Simulation summary

Pd2CuIn (space group P4/mmm, no. 123) | DFT-PBEsol | electron-phonon resistivity at 300 K: 7 μΩ·cm
SrIn2P2 (space group R-3m, no. 166) | DFT-r2SCAN | C13: 30.57 GPa | C33: 109.1 GPa | C44: 35.04 GPa | Poisson's ratio from the Hill-averaged bulk and shear moduli: 0.230 | polycrystalline longitudinal sound velocity: 4.736 km/s | polycrystalline transverse sound velocity: 2.803 km/s
HfAl2 (space group Cmmm, no. 65) | DFT-PBEsol | frequency of the lowest Γ-point optical mode (negative values denote imaginary frequencies): 132.2 cm-1
Ba2MgAu (space group P3m1, no. 156) | DFT-r2SCAN | electron-phonon resistivity at 300 K: 87 μΩ·cm
MgZr2Al (space group P4/mmm, no. 123) | DFT-PBEsol | frequency of the lowest Γ-point optical mode (negative values denote imaginary frequencies): 159.6 cm-1 | phonon-limited basal-plane resistivity at 300 K: 23.63 μΩ·cm | c-axis electron-phonon resistivity at 300 K: 46.84 μΩ·cm | e-ph coupling constant: 0.476 | electron mean free path (EMFP) at 300 K: 4.435 nm
Hf2ZnN (space group P6_3/mmc, no. 194), at 4.5 GPa | PET-OMat-S (machine-learned potential) | frequency of the lowest Γ-point optical mode (negative values denote imaginary frequencies): 41.72 cm-1
ordered Cs0.5K0.5AsO2 (space group C2, no. 5) | DFT-r2SCAN | mean atomic volume: 20 Å³/atom
TiAg3 (space group P63/mmc) | EAM (force field) | mean atomic volume: 17 Å³/atom
HfPd6Zn (space group P4/mmm, no. 123) | r2SCAN+SOC | mean atomic volume: 15 Å³/atom
CsRb3Ni2O4 (space group Amm2) | DFT-PBEsol | formation enthalpy: -1.1 eV/atom
RbTcF6 (space group Fm-3m, no. 225) | SevenNet-0 (machine-learned potential) | G_Hill: 4.45 GPa | Hill Young's modulus E_H: 11.88 GPa | C11: 31.30 GPa | C12: 2.37 GPa | C44: 1.44 GPa | Poisson's ratio from the Hill-averaged bulk and shear moduli: 0.335
GdFe2 (space group Fd-3m) | DFT (LDA) (remark: not the ground state) | net magnetization: 3.2 Bohr magnetons per atom; vs experiment: saturation moment per atom 1.2 μB (C15 Laves (MgCu2 type))
Cd3Zn3S2Se4 (space group P3m1, no. 156) | M06-SX | calculated direct gap E_g,dir: 1.883 eV
NbPt (space group P4/mmm, no. 123) | DFT-PBEsol (remark: without LO-TO splitting) | top zone-centre optical mode: 191 cm-1
vacancy-ordered double perovskite rubidium chloroplatinate | TPSS | mean atomic volume: 30 Å³/atom; vs experiment: volume 26.81 Å³/atom (diffraction)
Nb2V3Fe (space group R-3m, no. 166), -3% biaxial strain in the (0001) plane | SevenNet-l3i5 (machine-learned potential) | mean atomic volume: 14 Å³/atom
ordered CsK1.5Na0.5H2Cl (space group C2, no. 5) | DFT-PBEsol (remark: doubtful) | hole conductivity effective mass (directional harmonic mean): 2.099 m0
CrMn2Ni (space group Fm-3m, no. 225), +2.4% biaxial strain in the (001) plane | DFT-r2SCAN (remark: doubtful) | calculated VBM–CBM gap: 0.0 eV
Co2TaSi2 (space group Fmmm, no. 69) | DFT-HSE06 | electronic DOS in a window of about ±0.4 eV centered on the Fermi energy: 0.298 states/eV per atom | highest zone-center phonon frequency of the computed cell: 577.1 cm-1
ZnSiN2 (space group I-42d) | TPSS | hole conductivity effective mass (directional harmonic mean): 1.129 m0
ordered ZnSiP1.5As0.5 (space group C2, no. 5) | DFT (LDA) | formation enthalpy: -0.3 eV/atom
Ba2V3O9 (space group P2_1, no. 4), +1% biaxial strain in the (001) plane | DFT-r2SCAN (remark: without LO-TO splitting) | top zone-centre optical mode: 948 cm-1
LaPd2Ga (space group P6_3/mmc, no. 194), on the lattice of ScPd2Ga | r2SCAN+D3(BJ)-ATM | electronic DOS in a window of about ±0.2 eV centered on the Fermi energy: 0.422 states/eV per atom
Y2PdAg (space group P4/mmm, no. 123) | PET-OMat-S (machine-learned potential) | G_Hill: 25.79 GPa | Hill Young's modulus E_H: 69.31 GPa | C11: 94.36 GPa | C12: 66.05 GPa | C13: 57.69 GPa | C33: 114.5 GPa